We ran MACE-MPA-0 (machine-learned potential) on Mg<sub>2</sub>GeZnO<sub>4</sub> [No. 10] and found that its average volume per atom is 10.9 Å³ per atom.
When cesium rubidium silver fluoride (CsRbAg<sub>2</sub>F<sub>6</sub>) [No. 97] is calculated with DFT-PBEsol, the average volume per atom is 16.8 Å³ per atom.
We ran DFT-PBE on rock-salt HfC [Fm-3m] and found that its average volume per atom is 12.5 Å³ per atom.
We ran SevenNet-0 (machine-learned potential) on MgGeAs2 [I-42d] and found that its average volume per atom is 25.5 Å³ per atom.
We ran MACE-MPA-0 (machine-learned potential) on barium niobium oxide (BaNb<sub>2</sub>O<sub>6</sub>) [No. 162] and found that its average volume per atom is 16.3 Å³ per atom. In experiments on BaNb2O6 (P21/c), the volume is 13.86 Å³/atom (diffraction).
We ran SevenNet-l3i5+D3(BJ) (machine-learned potential) on potassium silver oxide (KAgO<sub>2</sub>) [No. 14] and found that its average volume per atom is 15.3 Å³ per atom.
When AgAl<sub>6</sub> intermetallic [No. 148] is calculated with PET-MAD-S 1.6 (machine-learned potential), the average volume per atom is 16.0 Å³ per atom.
We ran PET-OMAD-S (machine-learned potential) on tungsten ruthenium oxide (WRuO<sub>4</sub>) [No. 65] and found that its average volume per atom is 10.8 Å³ per atom.
When Al<sub>2</sub>In<sub>2</sub>AsSb<sub>3</sub> [No. 35] is calculated with DFT-PBEsol, the average volume per atom is 30.1 Å³ per atom.
We ran PET-OMat-S (machine-learned potential) on ScInGaAl<sub>2</sub>N<sub>5</sub> [No. 8] and found that its average volume per atom is 12.6 Å³ per atom.
When gallium aluminum antimonide (GaAlSb<sub>2</sub>) [No. 115] is calculated with PET-OMat-S (machine-learned potential), the average volume per atom is 30.1 Å³ per atom.
When Sr2NbPbO6 [P4/mmm] is calculated with DFT-PBEsol, the average volume per atom is 14.6 Å³ per atom.
We ran DFT-PBE on NaTaS<sub>2</sub>O [No. 123] and found that its average volume per atom is 18.6 Å³ per atom.
When Na3LiNb4O12 [R3] is calculated with DFT-PBEsol, the average volume per atom is 11.7 Å³ per atom.
We ran PBE+D3(BJ) on Al4TeSSe2 [P3m1] and found that its average volume per atom is 25.1 Å³ per atom.
When MgCd3O4 [Pm-3m] is calculated with MACE-MPA-0 (machine-learned potential), the average volume per atom is 12.9 Å³ per atom.
When ZB GaAs is calculated with CHGNet 0.3.0 (machine-learned potential), the average volume per atom is 23.7 Å³ per atom. Experiment gives it a volume of 22.59 Å³/atom (diffraction).
When body-centered cubic Li is calculated with PET-MAD-S 1.6 (machine-learned potential), the average volume per atom is 21.4 Å³ per atom. As measured, it has a volume of 21.05 Å³/atom (20 K, diffraction).
We ran WC on TiAl3-type VPd<sub>3</sub> and found that its average volume per atom is 14.1 Å³ per atom. When it is measured, the volume is 14.34 Å³/atom (diffraction).
We ran PET-OMAD-S+D3(BJ) (machine-learned potential) on InGaSSe [Cm] and found that its average volume per atom is 23.7 Å³ per atom.
When HfPt<sub>2</sub>Se<sub>3</sub>S<sub>2</sub>Te [No. 8] is calculated with optB88-vdW, the average volume per atom is 23.7 Å³ per atom.
When L10 PtNi [P4/mmm] is calculated with MEAM (force field), the average volume per atom is 13.0 Å³ per atom.
When CoNi<sub>2</sub>Al<sub>2</sub> intermetallic [No. 44] is calculated with DFT-PBE, the average volume per atom is 12.1 Å³ per atom.
When GeSiO<sub>4</sub> [No. 4] is calculated with DFT (r2SCAN), the average volume per atom is 14.4 Å³ per atom.
When beta-tin Si is calculated with RPBE, the average volume per atom is 15.6 Å³ per atom. When Si (Fd-3m) is measured, the volume is 20.02 Å³/atom (300 K, diffraction).
When Al<sub>4</sub>SbPAs<sub>2</sub> [No. 6] is calculated with DFT (r2SCAN), the average volume per atom is 23.8 Å³ per atom.
We ran DFT-PBEsol on PdCd<sub>3</sub> intermetallic [No. 221] and found that its average volume per atom is 18.1 Å³ per atom.
We ran PET-OMAD-S (machine-learned potential) on ruthenium phosphide (Ru<sub>2</sub>P) [No. 62] and found that its average volume per atom is 12.9 Å³ per atom. Experimentally, it has a volume of 13.09 Å³/atom (diffraction).
We ran DFT-PBEsol on beta-Co and found that its average volume per atom is 10.4 Å³ per atom. When Co (Fm-3m) is measured, the volume is 11.17 Å³/atom (diffraction).
When Zr<sub>2</sub>GeSi<sub>3</sub>N<sub>8</sub> [No. 12] is calculated with MACE-MPA-0 (machine-learned potential), the average volume per atom is 10.7 Å³ per atom.
When In<sub>3</sub>Al<sub>3</sub>P<sub>3</sub>Sb<sub>2</sub>As [No. 25] is calculated with DFT (r2SCAN), the average volume per atom is 26.1 Å³ per atom.
When monoclinic As<sub>2</sub>Te<sub>3</sub> is calculated with PET-MAD-S 1.6 (machine-learned potential), the average volume per atom is 31.2 Å³ per atom. When it is measured, the volume is 28.25 Å³/atom (diffraction).